DFT results

With MACE-MPA-0 (machine-learned potential), we obtain for AlGa (space group P-6m2) a cell volume per atom of 17.6 A^3/atom.
With TPSS, we obtain for InPb (space group P4/mmm) a cell volume per atom of 28.6 A^3/atom.
Calculations on Lu₂PdAg (space group P4/mmm) with MS1 yield a cell volume per atom of 20.8 A^3/atom.
With WC, we obtain for RhSn₂ (space group Fm-3m) (+2% equibiaxial strain in (001)) a cell volume per atom of 21.6 A^3/atom. In experiments on unstrained RhSn2 (I4/mcm), the volume is 19.37 Å³/atom (diffraction).
With PBEsol, we obtain for TlPN2 (space group Fd-3m) a cell volume per atom of 13.1 A^3/atom.
Calculations on BaAg₂AlS₄ (space group I222) with PET-OMAD-S (machine-learned potential) yield a cell volume per atom of 22.1 A^3/atom.
With LDA, we obtain for V₃Cu (space group Cmmm) a cell volume per atom of 12.2 A^3/atom.
Calculations on Ni2Cu2Ge (space group P-3m1) with r2SCAN yield a cell volume per atom of 12.8 A^3/atom.
Calculations on Ti₂NiPt (space group P4mm) with PET-OMat-S (machine-learned potential) yield a cell volume per atom of 14.9 A^3/atom.
Calculations on NaIrS₂ (space group P-3m1) with HSE06 yield a cell volume per atom of 17.9 A^3/atom.
Calculations on Sr3Sc2O6 (space group I4/mmm) with HSE06 yield a cell volume per atom of 15.1 A^3/atom.
With r²SCAN+D3(BJ)-ATM, we obtain for AuAg₃ (space group I4/mmm) (-2% equibiaxial strain in (001)) a cell volume per atom of 16.9 A^3/atom.
Calculations on AlGaSb2O8 (space group P2) (+0.5% biaxial strain in the (001) plane) with r2SCAN yield a cell volume per atom of 10.3 A^3/atom.
With PET-OMat-S (machine-learned potential), we obtain for Pd3HgO6 (space group Cmmm) a cell volume per atom of 12.1 A^3/atom.
With LDA, we obtain for AgHg₂ScSe₃S (space group Cm) a cell volume per atom of 25.9 A^3/atom.
With rVV10, we obtain for Y₂CBr₂ (space group R-3m) a cell volume per atom of 24.0 A^3/atom.
With PBEsol, we obtain for TiNiPd₂ (space group P4/mmm) (at 3 GPa) a cell volume per atom of 13.3 A^3/atom.
Calculations on MgTiRhIn (space group F-43m) with LDA yield a cell volume per atom of 16.0 A^3/atom.
Calculations on Ti₂GeAsTe₂ (space group P-4m2) with LDA yield a cell volume per atom of 19.9 A^3/atom.
Calculations on Ag₃SbO₄ (space group R3c) with r2SCAN yield a cell volume per atom of 15.4 A^3/atom.
Calculations on ScAgO₂ (space group P6₃/mmc) (-1% equibiaxial strain in (0001)) with PBEsol yield a cell volume per atom of 13.3 A^3/atom.
With SevenNet-l3i5 (machine-learned potential), we obtain for Zr₆InSi (space group Pm-3) a cell volume per atom of 21.0 A^3/atom.
With MS1, we obtain for BiNbO4 (space group I41/amd) a cell volume per atom of 15.8 A^3/atom. In the lab, BiNbO4 (P-1) shows a volume of 13.55 Å³/atom (diffraction).
Calculations on BaCaLi₂Zn₂ (space group P-3m1) with HSE06 yield a cell volume per atom of 28.6 A^3/atom.
With r²SCAN+D3(BJ), we obtain for SnSTe (space group P2₁/c) a cell volume per atom of 33.4 A^3/atom.
Calculations on LiSr₂CuAs₂ (space group P-6m2) with PBEsol yield a cell volume per atom of 22.3 A^3/atom.
With PET-MAD-S 1.6 (machine-learned potential), we obtain for PdGeTe (space group Pmn21) a cell volume per atom of 21.8 A^3/atom.
Calculations on Cs₂Mg₂SnTe₄ (space group C2/m) with LDA yield a cell volume per atom of 35.9 A^3/atom.
Calculations on LiAgIn₂Se₂S₂ (space group C2) with r2SCAN yield a cell volume per atom of 25.4 A^3/atom.
Calculations on thortveitite-type scandium pyrosilicate (+1.5% equibiaxial strain in (100)) with r²SCAN+D3(BJ)-ATM yield a cell volume per atom of 11.6 A^3/atom. As measured, unstrained Sc2Si2O7 (C2/m) has a volume of 11.47 Å³/atom (diffraction).
Calculations on Ca₄Ag₃AuSb₄ (space group Imm2) with PBEsol yield a cell volume per atom of 24.7 A^3/atom.
With r²SCAN+D3(BJ)-ATM, we obtain for ZrTiGe₂O₈ (space group Immm) a cell volume per atom of 10.5 A^3/atom.